Computed values

Within r²SCAN+rVV10, alpha-cadmium sulphate [Pmn2₁, orthorhombic] is found to have a shear modulus of 31 GPa and a Young's modulus of 83 GPa.

B3 MgTe was studied in r²SCAN, for one domain at 0 K, where its size of the longitudinal piezoelectric coefficient d along c equals 0.0 pC/N.

Within r²SCAN+rVV10, the defect chalcopyrite CdIn<sub>2</sub>Se<sub>4</sub>(101) surface [I-4, tetragonal] is found to have a surface energy of 0.66 J/m².

PrNiP [P6<sub>3</sub>/mmc, hexagonal] was studied in r2SCAN meta-GGA (remark: 4f levels left out), where its calculated band gap equals 0.00 eV.

Within DFT (PBEsol), the MgCrB<sub>4</sub>(021) surface [Pbam, orthorhombic] is found to have a surface energy of 2.91 J/m².

Mg6Cu16Si7 [Fm-3m] was studied in r2SCAN meta-GGA, where its shear modulus equals 66 GPa and its Young's modulus equals 167 GPa.

Within r2SCAN meta-GGA, Ca<sub>2</sub>GaSbN<sub>4</sub> [Pmn2<sub>1</sub>, orthorhombic] is found to have an energy of formation of -0.58 eV per atom.

Au<sub>2</sub>HgIn<sub>2</sub>Sn [P-4m2, tetragonal] was studied in r2SCAN meta-GGA, where its logarithmic mean energy of the phonons that couple in r2SCAN equals 7.1 meV, its London penetration depth without defects in r2SCAN equals 39 nm, its coherence length without defects in r2SCAN equals 2278 nm and its product of λ and the phonons' mean square energy in r2SCAN equals 44 meV².

HfN [P6<sub>3</sub>/mmc, hexagonal] was studied in r2SCAN meta-GGA, where its volume equals 11.6 Å³ per atom. Experimentally, HfN (Fm-3m) has a volume of 11.53 Å³/atom (diffraction).

NaTa<sub>2</sub>Se<sub>4</sub> [Imm2, orthorhombic] was studied in r2SCAN meta-GGA, where its root-mean-square Fermi velocity equals 3.13 10⁵ m/s, its plasma frequency along a equals 2.60 eV, its plasma frequency along b equals 1.09 eV and its plasma frequency along c equals 2.76 eV.

Within r2SCAN meta-GGA, the Zr<sub>3</sub>Ir(112) surface [I-42m, tetragonal] is found to have a surface energy of 1.79 J/m².

Within HSE06+D3, ZnGaAsTe [R3m, rhombohedral] is found to have a calculated least direct gap of 0.90 eV, a calculated band gap with spin-orbit coupling of 0.64 eV, a density of 5.69 g/cm³ and an energy above competing phases of 58 meV/atom.